DFT results

NbOs3 (#221) by HSE -> lowest optical phonon at the zone centre (negative if imaginary) 123.7 cm⁻¹
B3AlAsSb3 (#160), on the lattice of B3AlPSb3 by TM -> density of states within about 0.2 eV of the Fermi level 0.276 states/eV per atom
scheelite-type barium molybdate by r²SCAN -> volume 16.8 Å³/atom [measured: volume = 16.67 Å³/atom (298 K, diffraction)]
HgZn4Te5 (I-4m2), at 4 GPa by SevenNet-0 (machine-learned potential) (remark: without LO-TO splitting) -> highest zone-center phonon 188 cm-1
Ba2Pb2P2O (#139) by MACE-MPA-0 (machine-learned potential) (remark: without LO-TO splitting) -> highest zone-center phonon 194 cm-1
Ca2PtAuP2 (#187), +4.5% biaxial strain in the (001) plane, other dimensions held by HSE (remark: without LO-TO splitting) -> highest zone-center phonon 268 cm-1
Ga5PAs3Sb (R3m), +0.75% uniaxial strain along [11-20] by r²SCAN -> energy relative to the unstrained cell 0.474 meV/atom, uniaxial stress, positive in tension 0.856 GPa
L12 TaRh3, -3.6% uniaxial strain along [110] by HSE -> lowest optical phonon at the zone centre (negative if imaginary) 122.5 cm⁻¹
YCuSe2 (#166) by DFT-LDA (remark: without LO-TO splitting) -> highest zone-center phonon 342 cm-1
Ba3HfZr2O9 (P-3m1) by RS-DDH+SOC -> theoretical band gap 5.34 eV
Ba2YSbO6 (#225), on the lattice of Ba2ScSbO6 by evGW@r²SCAN -> theoretical band gap 7.08 eV
Rb2CdF2Br2 (#139) by WC -> volume 25.1 Å³/atom
RbK3Zn2As2H2 (#6), -2.4% uniaxial strain along [001] by evGW@r²SCAN -> theoretical band gap 3.22 eV
MgTiZn6 (#123) by r²SCAN -> lattice constant a 3.966 Å, lattice constant c 7.695 Å, density 6.373 g/cm³, mean distance to the nearest neighbour 2.746 Å
MgSbS2Br (#12) by TASK (remark: doubtful) -> electron effective mass 0.54 m_e
Y2AlInO6 (#8), -3% biaxial strain in the (100) plane by r²SCAN -> energy relative to the unstrained cell 21.23 meV/atom, mean in-plane stress, positive in tension -9.110 GPa